Relaxed structures from a DFT study of In on Nb's site in LiNbO3 (R3c)

They can include metastable forms and reference structures, such as a clean host or a free molecule. Learned potentials proposed many of the starting structures, and made any amorphous part.

A periodic cell (InLi38Nb37O114, charge +4, atomic moments summing to 1.7 μB), relaxed in r2SCAN with forces of up to 0.16 eV/Å left:
190
Lattice="7.7065 10.3818 4.6279 12.8441 -1.4831 -4.6279 -5.1376 11.8649 -4.6279" pbc="T T T"
O 8.553 8.891 -7.849
O 6.099 10.527 -7.601
O 8.682 11.888 -7.384
Li 10.379 8.828 -7.099
Li 5.083 8.882 -6.882
Nb 10.415 15.076 -6.483
In 7.699 10.027 -6.39
O 8.27 12.775 -6.422
Nb 10.259 5.966 -6.269
Nb 2.567 10.364 -6.233
O 9.258 13.234 -5.565
O 6.811 5.731 -5.35
O 9.567 7.529 -5.4
O 1.545 9.018 -5.353
O 11.77 9.048 -5.372
O 1.915 11.931 -5.355
O 12.167 11.934 -5.368
O 11.886 14.626 -5.384
O 11.835 17.909 -5.37
O 12.212 2.939 -5.284
O 9.303 4.571 -5.34
O 11.925 5.767 -5.344
O 4.387 7.423 -5.314
O 6.595 8.81 -5.267
O -0.905 10.219 -5.342
O 4.221 10.187 -5.344
O 4.183 13.445 -5.328
O 6.866 14.529 -5.299
O 9.564 16.318 -5.339
O 9.374 10.383 -5.207
Li 0.108 11.778 -4.655
Li 10.302 2.939 -4.641
Li 2.558 7.43 -4.59
Li 7.686 7.369 -4.6
Li 12.859 7.447 -4.632
Li 12.82 16.294 -4.609
Li 7.704 16.367 -4.65
Li 4.857 11.79 -4.463
Li 10.407 11.841 -4.525
Nb -2.265 13.391 -4.15
Nb 7.798 4.448 -3.963
Nb 12.859 4.548 -3.952
Nb 15.395 17.734 -3.966
Nb 10.234 -0.04 -3.922
Nb 10.323 8.84 -3.892
Nb 0.021 8.893 -3.917
Nb 5.18 8.876 -3.909
Nb 2.536 13.361 -3.918
Nb 12.843 13.354 -3.917
Nb 10.271 17.782 -3.903
Nb 7.665 13.515 -3.791
Li 12.755 1.7 -3.655
O 8.636 11.931 -3.304
O 10.947 1.534 -3.071
O 5.83 1.556 -3.063
O 13.896 3.132 -3.108
O 6.046 4.311 -3.058
O -1.677 8.678 -3.052
O 8.592 8.714 -3.054
O 5.795 10.499 -3.089
O 11.113 13.142 -3.105
O 0.857 13.174 -3.052
O -1.875 14.92 -3.079
O 13.508 14.894 -3.052
O 11.294 16.434 -3.053
O 16.405 16.395 -3.055
O 3.472 17.589 -3.055
O 8.571 -0.186 -3.041
O 3.563 3.084 -3.023
O 8.716 3.087 -3.005
O 11.23 4.237 -3.014
O 3.245 5.96 -3.021
O 8.403 5.988 -3.049
O 13.56 6.026 -3.028
O 0.983 7.536 -3.041
O 11.269 7.483 -3.026
O 3.427 8.697 -3.047
O 13.711 8.722 -3.037
O 10.967 10.403 -3.034
O 16.074 10.449 -3.049
O 0.653 10.459 -3.043
O -1.644 12.004 -3.015
O 3.534 12.008 -3.021
O 13.816 12 -3.028
O 6.017 13.198 -3.024
O 16.3 13.168 -3.041
O 3.239 14.893 -3.042
O 8.497 14.905 -2.959
O 0.968 16.432 -3.027
O 6.171 16.409 -3.041
O 8.602 17.609 -3.022
O 13.76 17.64 -3.013
O 10.949 19.328 -3.034
O 6.101 7.523 -2.943
Li 5.115 5.983 -2.354
Li 7.684 10.408 -2.359
Li 7.71 1.456 -2.306
Li 0.039 5.938 -2.315
Li 10.299 5.872 -2.254
Li 15.411 6.082 -2.318
Li 2.558 10.372 -2.332
Li 12.851 10.384 -2.292
Li 0.002 14.834 -2.258
Li 10.357 14.829 -2.268
Li 15.382 14.815 -2.321
Li 5.113 14.855 -2.274
Li 7.703 19.292 -2.309
Nb 5.253 3.099 -1.731
Nb 10.302 2.916 -1.619
Nb 12.853 7.433 -1.569
Nb 17.974 7.398 -1.616
Nb 2.594 7.464 -1.618
Nb 7.759 7.465 -1.639
Nb 5.109 11.844 -1.568
Nb -0.009 11.885 -1.613
Nb 10.289 11.857 -1.623
Nb 15.412 11.854 -1.596
Nb 2.574 16.295 -1.613
Nb 12.838 16.326 -1.575
Nb 5.138 20.762 -1.597
Nb 7.698 16.365 -1.547
O 4.274 1.572 -0.759
O 1.547 6.088 -0.769
O 9.248 10.506 -0.797
O 6.813 11.692 -0.754
O 9.566 13.389 -0.769
O 4.145 19.372 -0.795
O 1.669 20.55 -0.751
O 1.888 0.081 -0.677
O 6.846 2.797 -0.748
O 4.457 4.491 -0.72
O 9.674 4.465 -0.726
O 6.771 6.022 -0.729
O 11.864 6.056 -0.714
O 4.256 7.224 -0.728
O 9.39 7.217 -0.715
O 14.531 7.227 -0.72
O 7.018 8.946 -0.724
O 1.871 8.973 -0.721
O 12.15 8.965 -0.716
O 17.317 8.952 -0.723
O 4.132 10.487 -0.717
O 14.4 10.501 -0.732
O 19.612 10.517 -0.656
O 1.647 11.688 -0.72
O 11.92 11.696 -0.727
O 17.092 11.666 -0.736
O 4.452 13.409 -0.725
O 14.748 13.406 -0.716
O 11.838 14.923 -0.745
O 1.555 14.959 -0.728
O 6.721 14.963 -0.718
O 4.242 16.13 -0.718
O 9.374 16.157 -0.69
O 1.866 17.843 -0.742
O 6.985 17.885 -0.712
O 1.615 2.739 -0.641
Li 2.509 4.48 -0.193
Li 12.856 13.341 -0.064
Li 7.812 4.426 0.002
Li 5.115 8.908 0.016
Li 10.269 8.912 0.02
Li 15.402 8.89 0.012
Li 7.708 13.347 -0.038
Li 2.563 13.353 0.019
Li 5.129 17.809 0.001
Nb 5.311 5.96 0.606
Nb 10.305 5.923 0.729
Nb 2.54 10.389 0.716
Nb 7.694 10.371 0.683
Nb 12.849 10.376 0.727
Nb 5.12 14.845 0.712
Nb 10.288 14.835 0.696
O 3.502 5.896 1.566
O 5.851 7.486 1.565
O 10.965 7.469 1.599
O 3.576 9.044 1.58
O 8.711 9.045 1.576
O 13.824 9.013 1.594
O 6.042 10.22 1.594
O 11.165 10.207 1.589
O 8.412 11.918 1.555
O 6.112 13.44 1.587
O 8.607 14.637 1.59
O 5.826 16.348 1.624
Li 10.271 11.853 2.152
Li 7.747 7.421 2.309
Li 5.092 11.85 2.308
Nb 7.671 13.32 2.915
Li 7.696 10.299 4.394

A periodic cell (InLi16Nb15O48, charge +3, atomic moments summing to 0.8 μB), relaxed in r2SCAN with forces of up to 0.27 eV/Å left:
80
Lattice="-5.1376 -8.8986 0 -10.2753 0 0 -5.1376 -2.9662 -9.2559" pbc="T T T"
Li -12.796 -7.46 -9.21
Li -10.23 -3.014 -9.24
Nb -17.734 -10.327 -8.673
Nb -15.331 -5.967 -8.581
Nb -12.918 -10.406 -8.497
Nb -10.288 -5.876 -8.549
Li -10.348 -8.754 -8.099
O -14.575 -4.438 -7.79
O -17.286 -8.817 -7.657
O -9.216 -7.248 -7.717
O -14.584 -10.56 -7.622
O -12.217 -8.837 -7.649
O -14.456 -7.299 -7.596
O -11.914 -6.177 -7.619
O -6.789 -5.98 -7.603
O -9.614 -4.358 -7.648
O -11.897 -2.864 -7.625
O -6.772 -2.801 -7.561
O -9.288 -10.45 -7.347
Li -12.753 -4.545 -6.979
Li -15.424 -8.904 -6.858
Li -7.789 -4.328 -6.905
Nb -7.641 -7.217 -6.382
In -5.153 -3.234 -6.353
O -9.79 -9.534 -6.349
Nb -12.84 -7.458 -6.193
Nb -10.34 -2.962 -6.205
O -8.759 -8.956 -5.49
O -16.11 -10.326 -5.303
O -13.856 -8.793 -5.309
O -16.384 -7.636 -5.329
O -8.503 -5.981 -5.274
O -13.514 -5.872 -5.342
O -11.372 -4.321 -5.334
O -8.663 -3.202 -5.321
O -11.187 -7.682 -5.232
O -6.233 -4.541 -5.25
O -13.759 -3.026 -5.131
Li -10.328 -5.879 -4.655
Li -15.385 -5.998 -4.612
Li -8.015 -1.554 -4.468
Li -12.803 -1.508 -4.53
Nb -15.484 -8.886 -3.908
Nb -7.635 -4.461 -3.935
Nb -10.271 -8.776 -3.793
Nb -12.827 -4.534 -3.834
O -4.196 -1.422 -3.163
O -7.056 -2.886 -3.066
O -11.947 -9.109 -3.009
O -6.881 -9.087 -3.034
O -14.766 -7.343 -3.05
O -11.841 -5.9 -2.975
O -9.439 -4.641 -3.018
O -4.262 -4.647 -3.014
O -12.164 -2.958 -2.989
O -9.31 -1.323 -2.992
O -9.51 -7.379 -2.924
O -6.805 -5.838 -2.898
Li -12.9 -7.441 -2.362
Li -10.288 -2.914 -2.383
Li -5.151 -2.965 -2.314
Li -7.692 -7.45 -2.176
Nb -5.194 -5.968 -1.631
Nb -10.191 -5.767 -1.621
Nb -7.746 -1.479 -1.576
Nb -2.573 -1.507 -1.602
O -8.712 -2.921 -0.753
O -3.615 -2.839 -0.755
O -8.384 -8.848 -0.701
O -11.21 -7.311 -0.71
O -8.616 -6.102 -0.66
O -11.195 -1.683 -0.722
O -6.059 -1.688 -0.712
O -13.54 -8.863 -0.648
O -6.112 -7.295 -0.609
O -13.806 -6.182 -0.629
O -5.79 -4.476 -0.61
O -11.038 -4.405 -0.649
Li -2.678 -4.453 -0.111
Li -10.318 -0.062 -0.118

A periodic cell (InLi38Nb37O114, charge +3, atomic moments summing to 0.8 μB), relaxed in r2SCAN:
190
Lattice="7.7065 10.3818 4.6279 12.8441 -1.4831 -4.6279 -5.1376 11.8649 -4.6279" pbc="T T T"
O 8.541 8.888 -7.821
O 6.078 10.526 -7.628
O 8.695 11.812 -7.407
Li 10.374 8.834 -7.082
Li 5.098 8.898 -6.889
In 7.709 10.114 -6.397
O 8.211 12.748 -6.395
Nb 10.361 15.038 -6.432
Nb 10.252 5.963 -6.256
Nb 2.557 10.38 -6.229
O 9.254 13.304 -5.552
O 9.575 7.525 -5.386
O 1.542 9.023 -5.36
O 11.773 9.052 -5.369
O 1.891 11.937 -5.352
O 12.16 11.936 -5.363
O 11.871 14.628 -5.372
O 11.827 17.908 -5.374
O 12.196 2.954 -5.287
O 9.294 4.574 -5.339
O 6.811 5.745 -5.349
O 11.928 5.77 -5.349
O 4.396 7.443 -5.329
O 6.608 8.863 -5.281
O -0.914 10.219 -5.344
O 4.215 10.207 -5.349
O 4.164 13.457 -5.339
O 6.843 14.57 -5.297
O 9.55 16.334 -5.338
O 9.374 10.379 -5.159
Li 10.296 2.945 -4.631
Li 2.56 7.438 -4.595
Li 7.69 7.395 -4.607
Li 12.85 7.448 -4.629
Li 0.066 11.81 -4.642
Li 10.362 11.897 -4.555
Li 12.817 16.304 -4.605
Li 7.689 16.365 -4.627
Li 4.869 11.816 -4.47
Nb -2.322 13.401 -4.089
Nb 12.853 4.544 -3.955
Nb 15.397 17.746 -3.951
Nb 10.221 -0.027 -3.924
Nb 7.769 4.452 -3.95
Nb 0.016 8.905 -3.915
Nb 5.193 8.884 -3.926
Nb 10.316 8.853 -3.876
Nb 2.533 13.367 -3.919
Nb 12.841 13.355 -3.915
Nb 10.275 17.799 -3.899
Nb 7.711 13.49 -3.837
Li 12.794 1.643 -3.521
O 8.657 11.928 -3.237
O 10.926 1.541 -3.072
O 5.823 1.553 -3.054
O 13.901 3.145 -3.124
O 6.032 4.298 -3.053
O -1.679 8.683 -3.053
O 3.434 8.703 -3.054
O 5.8 10.496 -3.085
O 6.047 13.172 -3.07
O 11.121 13.155 -3.091
O -1.859 14.914 -3.077
O 13.506 14.899 -3.058
O 11.279 16.439 -3.05
O 3.462 17.6 -3.054
O 8.554 -0.174 -3.046
O 3.556 3.086 -3.03
O 8.703 3.095 -3.012
O 11.219 4.246 -3.018
O 3.244 5.966 -3.027
O 8.398 5.987 -3.042
O 13.552 6.028 -3.031
O 0.982 7.541 -3.049
O 6.108 7.52 -2.966
O 11.271 7.484 -3.022
O 8.596 8.714 -3.042
O 13.714 8.727 -3.033
O 10.98 10.404 -3.011
O 0.66 10.459 -3.035
O 16.074 10.453 -3.049
O -1.608 11.996 -3.033
O 3.538 12.015 -3.028
O 13.815 12.002 -3.027
O 0.86 13.184 -3.045
O 16.299 13.169 -3.047
O 3.241 14.901 -3.048
O 8.49 14.892 -2.979
O 0.968 16.433 -3.035
O 6.166 16.418 -3.048
O 16.4 16.397 -3.048
O 8.596 17.61 -3.028
O 13.75 17.638 -3.023
O 10.95 19.341 -3.032
Li 7.701 1.473 -2.302
Li 0.032 5.944 -2.313
Li 10.29 5.882 -2.263
Li 5.115 5.968 -2.337
Li 15.412 6.048 -2.313
Li 2.565 10.381 -2.333
Li 7.693 10.403 -2.344
Li 12.853 10.387 -2.282
Li 0.003 14.84 -2.26
Li 5.124 14.842 -2.298
Li 10.351 14.833 -2.26
Li 15.384 14.816 -2.316
Li 7.694 19.298 -2.307
Nb -0.026 2.951 -1.682
Nb 5.216 3.075 -1.705
Nb 10.3 2.93 -1.614
Nb 7.733 7.448 -1.623
Nb 12.847 7.43 -1.573
Nb 17.963 7.405 -1.613
Nb 2.596 7.472 -1.627
Nb 5.121 11.85 -1.579
Nb -0.01 11.888 -1.606
Nb 10.282 11.858 -1.619
Nb 15.406 11.862 -1.6
Nb 2.573 16.306 -1.609
Nb 12.841 16.335 -1.586
Nb 7.69 16.369 -1.555
Nb 5.122 20.775 -1.588
O 4.218 1.591 -0.751
O 1.544 6.096 -0.773
O 9.255 10.509 -0.77
O 9.574 13.394 -0.76
O 4.134 19.376 -0.782
O 1.866 0.076 -0.668
O 1.624 2.759 -0.665
O 6.824 2.802 -0.744
O 4.443 4.498 -0.726
O 9.648 4.477 -0.731
O 6.744 6.026 -0.726
O 11.857 6.059 -0.715
O 4.251 7.23 -0.729
O 9.382 7.222 -0.715
O 14.527 7.232 -0.718
O 1.872 8.98 -0.723
O 7.013 8.952 -0.723
O 12.149 8.967 -0.714
O 17.299 8.96 -0.728
O 4.138 10.499 -0.719
O 14.399 10.509 -0.727
O 19.594 10.522 -0.666
O 1.651 11.696 -0.721
O 6.816 11.696 -0.745
O 11.923 11.699 -0.721
O 17.086 11.678 -0.739
O 4.456 13.417 -0.743
O 14.738 13.411 -0.722
O 11.839 14.939 -0.74
O 1.55 14.963 -0.729
O 6.717 14.961 -0.728
O 4.241 16.139 -0.719
O 9.372 16.156 -0.702
O 1.864 17.849 -0.745
O 6.983 17.883 -0.713
O 1.657 20.561 -0.745
Li 2.513 4.498 -0.152
Li 7.778 4.439 0.006
Li 5.116 8.907 0.012
Li 10.265 8.909 0.025
Li 15.389 8.899 0.01
Li 12.847 13.349 -0.045
Li 2.566 13.358 0.013
Li 7.708 13.353 -0.021
Li 5.125 17.81 0.009
Nb 5.259 5.954 0.635
Nb 10.291 5.933 0.726
Nb 2.54 10.392 0.714
Nb 7.693 10.378 0.694
Nb 12.838 10.383 0.724
Nb 5.126 14.842 0.712
Nb 10.28 14.839 0.698
O 3.484 5.848 1.572
O 5.833 7.482 1.574
O 10.956 7.475 1.598
O 3.566 9.043 1.578
O 8.701 9.041 1.583
O 13.816 9.022 1.592
O 6.032 10.213 1.595
O 11.158 10.21 1.6
O 8.402 11.92 1.568
O 6.116 13.449 1.586
O 8.599 14.644 1.587
O 5.824 16.353 1.619
Li 10.27 11.868 2.199
Li 7.731 7.421 2.315
Li 5.098 11.859 2.309
Li 7.674 10.318 4.439

A periodic cell (InLi16Nb15O48, charge +1, net moment 1 μB), relaxed in HSE06 with forces of up to 0.15 eV/Å left:
80
Lattice="-5.1376 -8.8986 0 -10.2753 0 0 -5.1376 -2.9662 -9.2559" pbc="T T T"
Li -10.35 -11.831 -9.238
Nb -10.279 -5.902 -8.553
Nb -18.012 -10.369 -8.536
Nb -12.875 -10.357 -8.547
Nb -15.416 -5.964 -8.549
O -14.623 -4.495 -7.776
O -12.188 -8.868 -7.66
O -14.381 -7.278 -7.683
O -9.248 -7.236 -7.704
O -9.64 -4.394 -7.69
O -11.853 -2.777 -7.682
O -6.737 -2.774 -7.684
O -14.496 -10.589 -7.65
O -9.331 -10.491 -7.621
O -17.308 -8.84 -7.635
O -11.874 -6.17 -7.625
O -6.747 -6.156 -7.63
Li -10.282 -8.794 -7.119
Li -7.685 -4.423 -7.11
Li -15.367 -8.919 -6.976
Li -12.796 -4.46 -6.924
In -5.108 -3.139 -6.36
Nb -7.726 -7.574 -6.291
Nb -12.87 -7.428 -6.254
Nb -10.311 -2.973 -6.236
O -8.786 -8.811 -5.384
O -13.933 -8.719 -5.394
O -6.285 -4.531 -5.377
O -11.273 -4.311 -5.385
O -8.669 -3.231 -5.363
O -16.036 -10.365 -5.315
O -11.241 -7.86 -5.331
O -16.426 -7.646 -5.295
O -8.541 -6.046 -5.335
O -13.44 -5.945 -5.329
O -13.664 -3.195 -5.253
Li -13.29 -10.388 -4.779
Li -10.453 -5.946 -4.65
Li -15.381 -5.929 -4.631
Li -2.594 -1.516 -4.622
O -6.168 -2.012 -4.469
Nb -7.76 -4.766 -4.203
Nb -15.427 -8.853 -3.904
Nb -12.861 -4.341 -3.934
Nb -10.254 -8.793 -3.788
O -6.727 -2.685 -3.509
O -11.75 -5.726 -3.082
O -9.167 -1.285 -3.088
O -6.748 -9.101 -3
O -14.778 -7.357 -3.035
O -9.551 -7.336 -2.999
O -6.718 -5.745 -3.007
O -4.186 -4.665 -3.014
O -9.262 -4.602 -3.015
O -12.166 -2.904 -2.976
O -4.111 -1.275 -3.019
O -11.866 -8.968 -2.874
Li -10.18 -2.957 -2.381
Li -12.8 -7.236 -2.343
Li -7.674 -7.378 -2.211
Li -4.937 -2.944 -2.201
Nb -5.149 -5.899 -1.595
Nb -10.285 -5.838 -1.627
Nb -2.526 -1.454 -1.579
Nb -7.745 -1.338 -1.554
O -8.652 -2.78 -0.833
O -8.338 -8.833 -0.723
O -11.296 -7.158 -0.727
O -6.142 -7.215 -0.728
O -13.787 -6.123 -0.706
O -8.655 -6.129 -0.71
O -5.777 -4.36 -0.749
O -10.919 -4.34 -0.729
O -3.565 -2.767 -0.725
O -11.195 -1.654 -0.675
O -6.091 -1.692 -0.742
O -13.563 -8.817 -0.649
Li -7.71 -4.441 -0.09
Li -2.586 -4.405 -0.063
Li -10.281 -8.829 -0.037

A periodic cell (InLi16Nb15O48), relaxed in HSE06 with forces of up to 0.17 eV/Å left:
80
Lattice="-5.1376 -8.8986 0 -10.2753 0 0 -5.1376 -2.9662 -9.2559" pbc="T T T"
Li -5.195 -2.949 -9.189
Nb -10.291 -5.898 -8.569
Nb -18.01 -10.359 -8.524
Nb -12.878 -10.37 -8.548
Nb -15.413 -5.936 -8.542
O -14.506 -10.577 -7.664
O -12.191 -8.863 -7.678
O -14.385 -7.267 -7.685
O -9.257 -7.218 -7.688
O -14.681 -4.461 -7.732
O -9.644 -4.391 -7.702
O -11.857 -2.783 -7.675
O -6.748 -2.784 -7.683
O -9.347 -10.492 -7.622
O -17.332 -8.844 -7.627
O -11.883 -6.161 -7.634
O -6.756 -6.168 -7.643
Li -10.279 -8.787 -7.125
Li -7.679 -4.439 -7.065
Li -15.393 -8.908 -6.974
Li -12.841 -4.435 -6.908
Nb -7.746 -7.511 -6.255
Nb -12.872 -7.44 -6.253
In -5.15 -3.046 -6.263
Nb -10.305 -2.972 -6.24
O -8.789 -8.799 -5.386
O -13.925 -8.73 -5.391
O -11.236 -7.847 -5.354
O -6.245 -4.565 -5.394
O -11.244 -4.322 -5.375
O -8.662 -3.219 -5.394
O -16.051 -10.366 -5.318
O -16.42 -7.651 -5.306
O -13.436 -5.951 -5.331
O -8.467 -5.984 -5.312
O -13.624 -3.207 -5.271
Li -13.172 -10.406 -4.726
Li -15.369 -5.948 -4.64
Li -10.38 -5.943 -4.617
O -6.189 -1.899 -4.607
Li -2.59 -1.512 -4.631
Nb -7.674 -4.621 -4.144
Nb -15.43 -8.868 -3.911
Nb -12.853 -4.349 -3.937
Nb -10.295 -8.861 -3.821
O -6.718 -2.707 -3.502
O -11.749 -5.738 -3.081
O -9.204 -1.291 -3.079
O -6.756 -9.102 -3.006
O -14.783 -7.362 -3.04
O -9.595 -7.38 -3.018
O -6.708 -5.722 -2.986
O -4.169 -4.681 -3.018
O -9.253 -4.62 -3.018
O -12.154 -2.912 -2.97
O -4.095 -1.281 -3.014
O -11.891 -8.95 -2.867
Li -10.191 -2.972 -2.359
Li -12.805 -7.25 -2.331
Li -5.03 -2.951 -2.328
Li -7.703 -7.379 -2.242
Nb -10.286 -5.856 -1.638
Nb -5.147 -5.912 -1.595
Nb -2.544 -1.469 -1.58
Nb -7.732 -1.362 -1.592
O -8.66 -2.785 -0.822
O -13.538 -8.848 -0.654
O -8.344 -8.843 -0.72
O -11.297 -7.167 -0.716
O -6.134 -7.23 -0.725
O -13.78 -6.132 -0.704
O -8.645 -6.148 -0.732
O -10.908 -4.359 -0.729
O -5.78 -4.381 -0.739
O -3.569 -2.782 -0.731
O -11.198 -1.665 -0.679
O -6.088 -1.697 -0.745
Li -7.722 -4.455 -0.079
Li -10.292 -8.832 -0.039
Li -2.573 -4.412 -0.038

A periodic cell (InLi16Nb15O48, charge +1, net moment 1 μB), relaxed in DD-RSH-CAM with forces of up to 0.21 eV/Å left:
80
Lattice="-5.1376 -8.8986 0 -10.2753 0 0 -5.1376 -2.9662 -9.2559" pbc="T T T"
Li -10.352 -11.833 -9.248
Nb -10.28 -5.905 -8.553
Nb -18.013 -10.365 -8.531
Nb -12.873 -10.358 -8.548
Nb -15.415 -5.969 -8.549
O -14.642 -4.502 -7.777
O -12.204 -8.874 -7.657
O -14.372 -7.262 -7.679
O -9.242 -7.218 -7.701
O -9.66 -4.399 -7.689
O -11.845 -2.756 -7.679
O -6.729 -2.76 -7.69
O -14.48 -10.605 -7.649
O -9.318 -10.506 -7.62
O -17.33 -8.841 -7.629
O -11.859 -6.188 -7.623
O -6.734 -6.17 -7.63
Li -10.281 -8.792 -7.135
Li -7.682 -4.42 -7.119
Li -15.363 -8.923 -6.984
Li -12.798 -4.465 -6.93
In -5.109 -3.147 -6.365
Nb -7.729 -7.575 -6.289
Nb -12.868 -7.435 -6.251
Nb -10.312 -2.974 -6.237
O -8.791 -8.791 -5.381
O -13.938 -8.707 -5.393
O -6.294 -4.516 -5.373
O -11.28 -4.293 -5.384
O -8.683 -3.245 -5.362
O -16.013 -10.372 -5.313
O -11.253 -7.876 -5.325
O -16.439 -7.664 -5.294
O -13.418 -5.955 -5.329
O -8.519 -6.048 -5.324
O -13.68 -3.215 -5.247
Li -13.311 -10.394 -4.781
Li -10.451 -5.932 -4.652
Li -15.383 -5.925 -4.64
Li -2.6 -1.523 -4.631
O -6.168 -2.018 -4.457
Nb -7.757 -4.763 -4.204
Nb -15.428 -8.853 -3.905
Nb -12.862 -4.343 -3.934
Nb -10.257 -8.787 -3.782
O -6.741 -2.679 -3.513
O -11.74 -5.708 -3.081
O -9.16 -1.262 -3.087
O -6.732 -9.12 -2.997
O -14.801 -7.359 -3.037
O -9.569 -7.336 -2.993
O -6.712 -5.723 -3.009
O -4.169 -4.682 -3.01
O -9.247 -4.616 -3.013
O -12.189 -2.91 -2.976
O -4.106 -1.252 -3.02
O -11.851 -8.976 -2.862
Li -10.175 -2.961 -2.389
Li -12.794 -7.229 -2.348
Li -7.673 -7.374 -2.212
Li -4.93 -2.941 -2.208
Nb -5.148 -5.898 -1.597
Nb -10.283 -5.837 -1.623
Nb -2.525 -1.454 -1.58
Nb -7.746 -1.332 -1.55
O -8.659 -2.76 -0.837
O -8.316 -8.834 -0.723
O -6.15 -7.195 -0.731
O -11.303 -7.136 -0.724
O -13.8 -6.14 -0.706
O -8.666 -6.143 -0.708
O -5.755 -4.365 -0.748
O -10.896 -4.342 -0.727
O -3.575 -2.747 -0.728
O -11.212 -1.671 -0.672
O -6.107 -1.707 -0.736
O -13.543 -8.818 -0.64
Li -7.709 -4.441 -0.1
Li -2.589 -4.401 -0.071
Li -10.278 -8.826 -0.04

A periodic cell (InLi16Nb15O48), relaxed in DD-RSH-CAM with forces of up to 0.16 eV/Å left:
80
Lattice="-5.1376 -8.8986 0 -10.2753 0 0 -5.1376 -2.9662 -9.2559" pbc="T T T"
Li -5.202 -2.952 -9.193
Nb -12.878 -10.37 -8.554
Nb -10.292 -5.898 -8.564
Nb -18.013 -10.355 -8.52
Nb -15.414 -5.939 -8.541
O -14.492 -10.591 -7.664
O -12.209 -8.87 -7.676
O -14.376 -7.25 -7.68
O -9.251 -7.201 -7.684
O -14.702 -4.469 -7.733
O -9.665 -4.393 -7.702
O -11.851 -2.757 -7.67
O -6.745 -2.766 -7.691
O -9.332 -10.501 -7.622
O -17.355 -8.841 -7.623
O -11.866 -6.181 -7.633
O -6.743 -6.18 -7.645
Li -10.279 -8.782 -7.142
Li -7.675 -4.434 -7.073
Li -15.391 -8.911 -6.98
Li -12.847 -4.435 -6.909
Nb -12.868 -7.444 -6.253
In -5.156 -3.051 -6.268
Nb -7.749 -7.513 -6.25
Nb -10.305 -2.976 -6.241
O -8.79 -8.779 -5.385
O -13.929 -8.717 -5.392
O -6.256 -4.555 -5.389
O -11.251 -4.301 -5.374
O -8.671 -3.23 -5.393
O -16.026 -10.374 -5.318
O -11.25 -7.869 -5.348
O -16.431 -7.673 -5.306
O -13.414 -5.96 -5.33
O -8.443 -5.986 -5.301
O -13.642 -3.228 -5.259
Li -8.031 -1.516 -4.729
Li -15.372 -5.944 -4.649
Li -10.373 -5.924 -4.613
O -6.198 -1.905 -4.597
Li -2.595 -1.522 -4.639
Nb -7.674 -4.62 -4.146
Nb -15.429 -8.872 -3.912
Nb -12.851 -4.352 -3.94
Nb -10.302 -8.857 -3.815
O -6.719 -2.706 -3.516
O -11.738 -5.72 -3.076
O -9.189 -1.27 -3.077
O -6.736 -9.125 -3.004
O -14.806 -7.366 -3.045
O -9.617 -7.383 -3.015
O -6.698 -5.694 -2.988
O -4.151 -4.699 -3.013
O -9.24 -4.635 -3.017
O -12.179 -2.92 -2.971
O -4.095 -1.264 -3.018
O -11.878 -8.958 -2.849
Li -10.185 -2.977 -2.365
Li -12.796 -7.244 -2.334
Li -5.031 -2.947 -2.343
Li -7.705 -7.375 -2.244
Nb -10.283 -5.856 -1.639
Nb -5.147 -5.913 -1.596
Nb -2.544 -1.469 -1.586
Nb -7.737 -1.355 -1.58
O -8.668 -2.765 -0.823
O -8.323 -8.845 -0.724
O -6.141 -7.21 -0.73
O -11.302 -7.142 -0.713
O -8.656 -6.163 -0.731
O -13.793 -6.148 -0.705
O -10.882 -4.362 -0.729
O -5.755 -4.387 -0.734
O -3.58 -2.762 -0.733
O -11.219 -1.682 -0.675
O -6.105 -1.714 -0.739
O -13.522 -8.849 -0.643
Li -7.723 -4.456 -0.088
Li -10.291 -8.827 -0.039
Li -2.575 -4.407 -0.043

A periodic cell (InLi16Nb15O48, charge +1, atomic moments summing to 0.8 μB), relaxed in r2SCAN with forces of up to 0.32 eV/Å left:
80
Lattice="-5.1376 -8.8986 0 -10.2753 0 0 -5.1376 -2.9662 -9.2559" pbc="T T T"
Li -10.349 -11.831 -9.201
Nb -10.281 -5.892 -8.563
Nb -18.013 -10.373 -8.541
Nb -12.873 -10.359 -8.547
Nb -15.413 -5.939 -8.548
O -14.597 -4.461 -7.758
O -14.538 -10.563 -7.655
O -12.144 -8.846 -7.668
O -14.397 -7.317 -7.691
O -9.258 -7.281 -7.714
O -9.587 -4.378 -7.698
O -11.861 -2.842 -7.697
O -6.741 -2.812 -7.669
O -9.369 -10.462 -7.609
O -17.256 -8.837 -7.647
O -11.921 -6.124 -7.635
O -6.794 -6.125 -7.629
Li -10.284 -8.798 -7.082
Li -7.682 -4.418 -7.08
Li -15.366 -8.916 -6.954
Li -12.81 -4.456 -6.907
Nb -7.715 -7.552 -6.299
Nb -12.871 -7.411 -6.261
In -5.107 -3.1 -6.329
Nb -10.322 -2.973 -6.245
O -8.776 -8.854 -5.386
O -13.917 -8.762 -5.4
O -8.577 -6.03 -5.357
O -6.256 -4.552 -5.382
O -11.267 -4.364 -5.392
O -8.637 -3.204 -5.366
O -16.09 -10.34 -5.326
O -11.201 -7.82 -5.349
O -16.374 -7.599 -5.301
O -13.496 -5.914 -5.325
O -13.616 -3.146 -5.284
Li -13.258 -10.394 -4.764
Li -10.448 -5.962 -4.636
Li -15.38 -5.927 -4.602
Li -2.588 -1.501 -4.598
O -6.169 -2.003 -4.493
Nb -7.761 -4.747 -4.194
Nb -15.428 -8.851 -3.913
Nb -12.858 -4.343 -3.937
Nb -10.236 -8.804 -3.803
O -6.713 -2.707 -3.495
O -11.766 -5.772 -3.089
O -9.177 -1.344 -3.102
O -6.796 -9.056 -3.011
O -14.721 -7.348 -3.029
O -9.506 -7.331 -3.005
O -6.727 -5.8 -3.004
O -9.297 -4.569 -3.012
O -4.24 -4.627 -3.032
O -12.11 -2.886 -2.986
O -4.114 -1.341 -3.027
O -11.905 -8.955 -2.907
Li -10.182 -2.954 -2.35
Li -12.8 -7.254 -2.324
Li -7.678 -7.383 -2.193
Li -4.954 -2.953 -2.187
Nb -5.153 -5.906 -1.598
Nb -10.286 -5.843 -1.626
Nb -2.525 -1.459 -1.586
Nb -7.751 -1.345 -1.571
O -5.831 -4.344 -0.76
O -8.649 -2.828 -0.821
O -6.048 -1.662 -0.762
O -13.617 -8.806 -0.665
O -8.39 -8.828 -0.729
O -6.132 -7.275 -0.726
O -11.288 -7.22 -0.731
O -13.749 -6.093 -0.709
O -8.615 -6.101 -0.717
O -10.976 -4.335 -0.734
O -3.557 -2.823 -0.735
O -11.147 -1.621 -0.683
Li -7.714 -4.439 -0.067
Li -10.282 -8.838 -0.022
Li -2.586 -4.413 -0.04
